First-principles data

cerium monosilicide (Pnma) / DFT (r2SCAN) (remark: the magnetic order is undecided) / magnetic moment 0.73 μB per atom; vs experimental value: saturation moment per atom 0.875 μB (orthorhombic FeB-type, single crystal)
ReRu3 (P63/mmc) / DFT (r2SCAN) / shear modulus 218 GPa / Young's modulus 544 GPa
MgAs4 (P41212) / hybrid DFT (HSE06) / calculated least direct gap 1.46 eV / calculated band gap with spin-orbit coupling 1.40 eV
AgZn2InTe4 (I-42m) / the study of doping limits (r2SCAN, against HSE06's band edges) / n-type doping limit below the conduction-band bottom 0.39 eV / p-type doping limit above the valence-band top 0.22 eV